Formula  Symmetry  observed  Method  B_0 [GPa]
W5N6  P63/mcm, hexagonal  -  r2SCAN+rVV10  360
Tl2Se2S  P21/c, monoclinic  -  r2SCAN+rVV10  18
CrTaO4  Cmmm  CrTaO4 (alloy, P42/mnm): bulk modulus 181 GPa  r2SCAN+U  237
NaAsTeO6  P-31c, trigonal  -  DFT-r2SCAN  74
PdInSb  F-43m, cubic  -  DFT-r2SCAN  91
Ba4Cu  Cmce, orthorhombic  -  DFT-r2SCAN  10
Ca3Bi2Sb  P63/mcm  -  r2SCAN+rVV10  39
Cu4Zn3Ga2  P4/mmm  -  DFT-r2SCAN  118
LiMnSi2O6  P-1  -  r2SCAN+U  100
K4Zr5O12  P-3m1, trigonal  -  r2SCAN+rVV10  143
β-BeO  -  BeO (P63mc): bulk modulus 224.4 GPa (ground-state structure, not zinc-blende)  DFT-r2SCAN  213
NiZnGa4  I4/mcm, tetragonal  -  DFT-r2SCAN  97